La3AuS6 (space group P-1, #2), (110) facet, 10.7 Å thick film | SevenNet-0 (machine-learned potential) (remark: doubtful: the cells may differ in a second way, such as a distortion that only some of them made, so their differences needn't come from the stated change) | surface energy 0.51 J/m²
MgCuP (space group P-62m, #189), (10-10) facet, 16.3 Å thick film | DFT-PBEsol | work function 3.22 eV
Mn2Fe3Pt2Ni3 (space group P4mm, #99), (110) facet, 7.3 Å thick film | DFT-r2SCAN (remark: not the ground state) | net magnetic moment 2.07 μB per atom
CuHg2AlTe4 (space group Pmn21, #31) | PET-OMat-S (machine-learned potential) | shear modulus (Hill average) 16.60 GPa | Young's modulus (Hill average) 43.79 GPa | Poisson's ratio (Hill average) 0.319
PtSbAs (space group P21/c, #14), (010) facet, 9.4 Å thick film | DFT-PBEsol | surface energy 1.09 J/m²
Nb16ZrV (space group C2/m) | GFN1-xTB (tight binding) | energy of mixing from Nb8V and Nb8Zr in the I4/mmm structure -24.91 meV/atom
Ir8Pd (space group I4/mmm, #139), (100) facet, 8.1 Å thick film | DFT-PBEsol | work function 5.02 eV
brookite TiO2, (010) facet, 13.8 Å thick film | DFT-r2SCAN | mean distance to the nearest neighbour 1.874 Å | distance between the film's outermost nuclei 13.41 Å | shortest distance between two atoms 1.793 Å
AsOF (space group Cc, #9), Ge_As, 1-in-12 replacement | DFT-r2SCAN | net spin moment of the cell 1 μB
ordered Hg0.5Zn0.5Se0.25Te0.75 (space group P-4m2, #115), Cl_Te (next to 2 Hg and 2 Zn), 1-in-12 replacement | PET-OMat-S (machine-learned potential) | substitution energy -0.72 eV
In4Ga2N5As (space group P1, #1), neutral Ga_i, 24-atom supercell, referenced to the pure elements | DFT-HSE06 (remark: doubtful: it includes the strain energy of another functional's geometry) | formation energy 3.24 eV
VSb2Se4 (space group C2/m, #12), neutral v_Sb (site 1 of 2), 28-atom supercell, referenced to the pure elements | DFT (LDA) (remark: doubtful: it includes the strain energy of another functional's geometry) | formation energy -0.16 eV
ordered CrFe2Al0.75Ga0.25 (space group P-43m, #215) | PBEsol+DMFT | calculated band gap 0.00 eV
ZrNbCGe (space group P-3m1, #164), neutral Nb_Ge, 32-atom simulation cell | DFT-r2SCAN | mean outward shift of the defect site's first shell of neighbours 0.036 Å | largest shift of a host atom 0.060 Å
Mo4Cr9 (space group R-3m, #166) | DFT-HSE06 | calculated band gap 0.00 eV
AuAl (space group I4/mcm, #140), Zn_Al, 1-in-16 replacement | DFT-PBEsol | density of states within about 0.4 eV of the Fermi level 0.282 states/eV per atom
ordered Hg0.5Zn0.5S (space group R3m, #160), (11-20) facet, 4.0 Å thick film | DFT-r2SCAN | surface energy 0.26 J/m²
Pd3Au3Ag (space group P63/m, #176) | PET-OMat-S (machine-learned potential) | lowest optical phonon at the zone centre (negative if imaginary) 55.25 cm⁻¹
MnAu2Sn6 (space group Immm), (001) surface, 14.3 Å film | DFT-PBEsol | spin polarisation near the Fermi level -27.41 % | largest spin moment on one atom 2.518 μB
CaAl2O4 (space group P21/m, #11) | DFT-r2SCAN | lattice constant a 5.559 Å | lattice constant b 3.762 Å | lattice constant c 7.052 Å [lab value: a = 5.556, b = 3.763, c = 7.056 Å (on the paper's own axes)]
ordered W0.6Mo0.4S2 (space group Cm, #8), 2D form, 1 ML | PET-OMAD-S+D3(BJ) (machine-learned potential) | cleavage energy 0.90 J/m²
MgHg2Se3 (space group Imm2, #44), (100) facet, 4.3 Å thick film | DFT-HSE06 | calculated smallest direct gap 2.463 eV
VMoPt4 (space group Pmmm, #47) | DFT-PBEsol | density of states within about 0.4 eV of the Fermi level 0.655 states/eV per atom
Ca2MgIn6 (space group P-3m1, #164), (11-20) facet, 9.6 Å thick film | r2SCAN+SOC (remark: doubtful: it includes the strain energy of another functional's geometry) | surface energy 0.68 J/m²
gamma-CuTi-type TiAg, (101) facet, 8.1 Å thick film | DFT-HSE06 (remark: doubtful: it includes the strain energy of another functional's geometry) | surface energy 1.82 J/m²
GaAl3N2P2 (space group P3m1), (11-20) surface, 8.7 Å film | DFT (LDA) | calculated band gap 0.92 eV
TiCo7 (space group Fm-3m, #225), neutral V_Ti, 32-atom simulation cell | PBEsol+DMFT | largest lasting moment of a d shell in the paramagnet 0.747 μB | largest instantaneous moment of a d shell 1.622 μB
Mg2CdZnSe4 (space group P3m1), (11-20) surface, 10.4 Å film | DFT-r2SCAN | surface energy 0.40 J/m²
Y3Co2Sn3 (space group C2/m, #12), (010) facet, 8.6 Å thick film | DFT-PBEsol | work function 4.24 eV
Ba2AuN (space group R3m), (11-20) surface, 7.9 Å film | DFT-HSE06 | surface energy 0.27 J/m²
BaMgAsF (space group P4/nmm, #129), (100) facet, 13.1 Å thick film | DFT (LDA) | ionization potential 3.98 eV
RuCd2C6N6 (space group P-31m, #162), Se_N, 1-in-18 replacement | DFT-HSE06 | calculated widest gap near the Fermi level 1.961 eV | calculated gap between filled and empty levels 1.595 eV | net spin moment of the cell 1 μB | largest spin moment on one atom 0.442 μB